{"compound": "triclinic AgCuIn2SeSTe2", "space_group": "P1", "method": "GGA-PBEsol", "G_Hill [GPa]": 17.65, "Hill Young's modulus E_H [GPa]": 47.73, "frequency of the highest optical mode at Γ in the computed cell [cm-1]": 285.1, "ΔE_mix vs. C2 AgCuIn2Se2Te2 and C2 AgCuIn2S2Te2 [meV/atom]": -1.217, "polycrystalline Poisson's ratio ν (Hill average)": 0.352, "polycrystalline longitudinal sound velocity [km/s]": 3.646}
{"compound": "tetragonal sodium zinc tin selenide (Na2ZnSnSe4)", "space_group": "I-42m", "method": "PET-OMat-S (machine-learned potential)", "G_Hill [GPa]": 6.36, "Hill Young's modulus E_H [GPa]": 17.82, "elastic constant C11 [GPa]": 34.28, "elastic constant C12 [GPa]": 30.11, "elastic constant C13 [GPa]": 22.39, "elastic constant C33 [GPa]": 51.00}
{"compound": "CsCl-type rubidium iodide", "lab value": "RbI (Fm-3m): shear modulus 5 GPa, longitudinal speed of sound 2.245 km/s (298 K); RbI (NaCl structure, Fm-3m): Young's modulus 13.04 GPa (polycrystal, 298 K, Voigt-Reuss-Hill average of single-crystal constants, from single-crystal elastic constants), Poisson's ratio 0.304 (polycrystal, 298 K, Voigt-Reuss-Hill average of single-crystal constants, from single-crystal elastic constants)", "method": "GGA-PBEsol", "G_Hill [GPa]": 7.79, "Hill Young's modulus E_H [GPa]": 19.66, "energy relative to the rock-salt phase [meV/atom]": 20.52, "polycrystalline Poisson's ratio ν (Hill average)": 0.261, "polycrystalline longitudinal sound velocity [km/s]": 2.378}
{"compound": "cubic Sc4AsN3", "space_group": "Pm-3m", "method": "GGA-PBEsol", "G_Hill [GPa]": 115.0, "Hill Young's modulus E_H [GPa]": 275.8, "frequency of the highest optical mode at Γ in the computed cell [cm-1]": 488.8, "polycrystalline Poisson's ratio ν (Hill average)": 0.200, "polycrystalline longitudinal sound velocity [km/s]": 8.197, "shear sound speed (polycrystalline) [km/s]": 5.021}
{"compound": "rhombohedral Ta-Co-Ni compound Ta2Co3Ni", "space_group": "R-3m", "method": "SevenNet-l3i5 (machine-learned potential)", "G_Hill [GPa]": 79.77, "Hill Young's modulus E_H [GPa]": 216.4, "frequency of the highest optical mode at Γ in the computed cell [cm-1]": 366.7, "polycrystalline Poisson's ratio ν (Hill average)": 0.356, "polycrystalline longitudinal sound velocity [km/s]": 5.240, "shear sound speed (polycrystalline) [km/s]": 2.475}
{"compound": "rhombohedral Zr3Si4C7", "space_group": "R3m", "method": "SevenNet-0 (machine-learned potential)", "G_Hill [GPa]": 59.02, "Hill Young's modulus E_H [GPa]": 160.2, "elastic constant C11 [GPa]": 299.5, "elastic constant C12 [GPa]": 134.7, "elastic constant C13 [GPa]": 118.8, "elastic constant C33 [GPa]": 343.8}
{"compound": "tetragonal cesium rubidium potassium sulfide (CsRb2KS2)", "space_group": "P-4m2", "method": "SevenNet-l3i5+D3(BJ) (machine-learned potential)", "G_Hill [GPa]": 5.97, "Hill Young's modulus E_H [GPa]": 16.05, "elastic constant C11 [GPa]": 24.90, "elastic constant C12 [GPa]": 16.44, "elastic constant C13 [GPa]": 10.39, "elastic constant C33 [GPa]": 29.62}
{"compound": "tetragonal Ba2Ag2SeTeBr2", "space_group": "P4mm", "method": "PET-MAD-S 1.6+D3(BJ) (machine-learned potential)", "G_Hill [GPa]": 15.55, "Hill Young's modulus E_H [GPa]": 40.53, "elastic constant C11 [GPa]": 57.45, "elastic constant C12 [GPa]": 26.25, "elastic constant C13 [GPa]": 26.61, "elastic constant C33 [GPa]": 40.28}